Calculated properties

At the PBEsol level, Sc4SeTe2 (space group #166) (ε_biax = -1% in the (11-20) plane) shows a near-Fermi-level density of states (DOS, window half-width ≈ 0.2 eV) of 1.034 states/eV per atom, a strain energy Es of 2.116 meV/atom and an average in-plane stress (σxx + σyy)/2 (tensile > 0) of -1.400 GPa.
According to r²SCAN, ScRhPb (space group Pnma) has a near-Fermi-level density of states (DOS, window half-width ≈ 0.4 eV) of 0.468 states/eV per atom.
According to EAM (force field), Pt3Ni5 (space group #123) has a bulk modulus B0 of 195 GPa.
According to optPBE-vdW, Ag9Cu (space group #12) (P = 16 GPa) has a near-Fermi-level density of states (DOS, window half-width ≈ 0.2 eV) of 0.235 states/eV per atom.
At the MACE-MPA-0 (machine-learned potential) level, SrCu2Ga2 (space group P4/nmm) shows an elastic constant C44 of 3.45 GPa and a Voigt-Reuss-Hill Poisson ratio ν_VRH of 0.403.
At the r²SCAN level, PbO2 (space group C2/m) shows a V/N of 15 Å³/atom. Experimentally, PbO2 (P42/mnm) has a volume of 13.87 Å³/atom (diffraction).
At the LDA level, GaAlP2 (space group #156) shows an average electron effective mass of 0.27 m_e.
According to PBEsol, Ga3Al5P7As (space group #160) has a formation energy from the elements of -0.5 eV/atom.
At the PBEsol level, 36H-SiC (space group P3m1) (+1% biaxial strain in the (0001) plane) shows a wavenumber of the lowest-lying optical phonon at the Brillouin zone centre (negative if imaginary) of 25.84 cm-1, an average electronic part of the relative permittivity of 7.227, a n_avg (long-wavelength limit, mean over directions) of 2.688 and a linear birefringence (e-ray index minus o-ray index) of 0.030. As measured, unstrained SiC (F-43m) has an electronic permittivity of 6.52. As measured, unstrained SiC (phase not stated) has a size of the birefringence of 0.043 (visible). As measured, unstrained SiC (α, P63mc) has a refractive index of 2.68.
At the PBEsol level, delafossite YCuO2 (space group R-3m) (+3% biaxial strain in the (0001) plane, other dimensions held) shows a hole effective mass (harmonic mean over directions) of 1.681 m_e, a strain energy Es of 18.92 meV/atom and an average in-plane stress (σxx + σyy)/2 (tensile > 0) of 6.861 GPa.
At the r2SCAN+D3(BJ) level, In2Ga4SeS5 (space group Cm) (+5.4% shear strain between [010] and [100]) shows a mean NN distance of 2.383 Å, a minimum first-shell distance around In of 2.487 Å and a maximum first-shell In–neighbour separation r_max of 2.603 Å.
At the GW (G0W0@PBEsol) level, 2H-CuAlO2 (+2.4% [11-20] uniaxial strain, lateral dimensions fixed) shows a calculated minimum vertical band gap of 3.184 eV.
At the CAM-B3LYP level, InAl3Sb3As (space group P3m1) (+1% biaxial strain in the (11-20) plane) shows a calculated E_gap of 2.8 eV.
At the vdW-DF-cx level, RbYIn2I6 (space group R3) (remark: doubtful: it includes the strain energy of another functional's geometry) shows a formation energy from the elements of -1.4 eV/atom.
According to r²SCAN, CaCd5Se6 (space group #12) (remark: doubtful) has a hole effective mass (harmonic mean over directions) of 0.451 m_e.
At the SCAN level, TaMo3 (space group #225) shows a formation energy from the elements of -0.1 eV/atom.
At the PBEsol level, α-SrSiO3 (space group #15) (uniaxial strain ε = +2.4% along [010]) shows a V/N of 15 Å³/atom. Experiment gives unstrained SrSiO3 (C2/c) a volume of 14.87 Å³/atom (293 K, diffraction).
According to MACE-MPA-0 (machine-learned potential), Ce2SeH4 (space group #166) has a V/N of 14 Å³/atom.
According to HSE06, anti-ThCr2Si2-type Gd2BiO2 has a largest on-site spin moment of 6.847 Bohr magnetons.
At the LDA level, CN6O (space group #62) (+2.25% equibiaxial strain in (001), other strain components zero) (remark: doubtful) shows a hole effective mass (harmonic mean over directions) of 3.422 m_e.
At the AM05 level, Co2Se3 (space group #11) shows a near-Fermi-level density of states (DOS, window half-width ≈ 0.2 eV) of 0.760 states/eV per atom.
At the HSE06 level, Pb3CdSe4 (space group #139) (P = 4 GPa) shows a calculated E_gap of 0.2 eV.
According to MACE-MPA-0 (machine-learned potential), Ta4Pd (space group I4/m) has a bulk modulus B0 of 218 GPa.
According to SevenNet-0 (machine-learned potential), Au2Cu7Sn3 (space group #156) has a wavenumber of the lowest-lying optical phonon at the Brillouin zone centre (negative if imaginary) of 24.39 cm-1.
According to PET-OMat-S (machine-learned potential), V2CrSi6 (space group #21) (+3% equibiaxial strain in (100), other strain components zero) has a strain energy Es of 30.02 meV/atom and an average in-plane stress (σxx + σyy)/2 (tensile > 0) of 11.97 GPa.
At the PBEsol level, orthorhombic perovskite LaInO3 (ε_biax = +2.4% in the (001) plane) shows an average electron effective mass of 0.46 m_e.
At the PBEsol+U level, Mg2MoInO6 (space group #146) (+2% equibiaxial strain in (0001), other strain components zero) shows a magnetic moment of 0.1 μ_B/atom.
At the GFN1-xTB (tight binding) level, Ge3Si3C4 (space group #44) ([010], [100] shear strain component = +1.5%) shows a near-Fermi-level density of states (DOS, window half-width ≈ 0.2 eV) of 0.130 states/eV per atom, a strain energy Es of 0.573 meV/atom and a shearing stress of 0.887 GPa.
According to HSE06, Ge3Sn2SeTe4 (space group #44) has a calculated minimum vertical band gap of 0.275 eV.
According to PBEsol, La10Ag8LiZn (space group #139) has a near-Fermi-level density of states (DOS, window half-width ≈ 0.4 eV) of 1.098 states/eV per atom.
At the PBEsol level, MgCd4S4Se (space group #44) shows a ΘD (elastic) of 222.0 K.
According to r2SCANh, Zr2TiVS8 (space group #164) (P = 2 GPa) has a largest on-site spin moment of 1.282 Bohr magnetons.